Computed values

[SCAN] PdS2 (P63/mmc, #194) (remark: doubtful: it includes the strain energy of another functional's geometry): energy of formation = 0.03 eV per atom [experiment: PdS2 (Pbca): formation enthalpy = -81 kJ/mol (298 K, thermochemical tables)]
[PET-MAD-S 1.6+D3(BJ) (machine-learned potential)] BiTaF8 (Cmmm, #65) (remark: without LO-TO splitting): top optical phonon = 698 cm⁻¹
[DFT-LDA] Y2CoMnO6 (P-6m2, #187): largest spin moment on one atom = 3.524 μB
[PBEsol+U] Rb2MnTe2 (Ibam), -0.75% biaxial strain in the (001) plane: net moment = 1.00 μB per atom